First-principles data

Compound	Symmetry	Case	Method	Remark	Result	measured
Sc2Mg3N4	C2/c	-	revTPSS	-	mean electron mass 0.32 m_e	-
NbWMo2Se8	Pmm2	+3% biaxial strain in the (010) plane, other dimensions held	rev-vdW-DF2	-	energy relative to the unstrained cell 23.18 meV/atom; mean in-plane stress, positive in tension 5.452 GPa	-
10H-zinc sulfide	-	+1.5% uniaxial strain along [11-20]	Stillinger-Weber (force field)	-	volume 19.8 Å³/atom	unstrained ZnS (10-layer polytype, P63mc): volume 19.76 Å³/atom (diffraction)
Ti5S8	C2/m	+2.4% biaxial strain in the (001) plane	r2SCAN meta-GGA	-	volume 18.8 Å³/atom	-
MgBaNa2PNO8	P3	+3.6% uniaxial strain along [11-20], other dimensions held	DFT (PBE)	-	energy relative to the unstrained cell 5.743 meV/atom; uniaxial stress, positive in tension 4.368 GPa	-
ordered Cd0.4Zn0.6Se0.4Te0.6	R3m	-	HSE06 hybrid DFT	-	calculated smallest direct gap 1.033 eV	-
ordered In0.5Ga0.5N	R3m	-	DFT (PBEsol)	-	density 6.582 g/cm³; mean distance to the nearest neighbour 1.992 Å; lattice constant a 3.351 Å; lattice constant c 16.55 Å; mean distance from the N site to its 4 nearest neighbours 2.060 Å	-
GePS3	Pc	-	r²SCAN+rVV10	-	mean distance from the Ge site to its first shell of neighbours 2.570 Å	-
strontium zirconate (SrZrO3)	P4/mbm	-	r²SCAN+rVV10	doubtful: it includes the strain energy of another functional's geometry	energy relative to the Pnma structure 17.15 meV/atom	-
CoAl	Pm-3m	on the lattice of HfCo	DFT (PBE)	-	mean distance to the nearest neighbour 2.747 Å; mean distance from the Al site to its 8 nearest neighbours 2.747 Å	-
Cd2AsI	R3m	-	PET-OMat-S (machine-learned potential)	-	shear modulus (Hill average) 7.51 GPa; Young's modulus (Hill average) 19.73 GPa; elastic constant C11 53.27 GPa; elastic constant C12 25.67 GPa; elastic constant C13 5.32 GPa; elastic constant C33 16.17 GPa	-
GaIn2ScO6	R3	-3.6% biaxial strain in the (0001) plane, other dimensions held	DFT (PBE)	-	lowest optical phonon at the zone centre (negative if imaginary) 137.4 cm⁻¹	-